Within r2SCAN, MgVO2 (C2/m) (-1% uniaxial strain along [100]) is found to have an atomic volume of 9.5 Å³/atom. InTaO4 (Cmmm) was studied in PET-OMat-S (machine-learned potential), where its atomic volume equals 12.8 Å³/atom. As measured, InTaO4 (P2/c) has a volume of 11.98 Å³/atom (diffraction). Within r2SCAN+rVV10, ZrRh2Ni (P4/mmm) is found to have an atomic volume of 14.3 Å³/atom. Within HSEsol, HgAlTlSnBr4 (Cm) is found to have an atomic volume of 30.9 Å³/atom.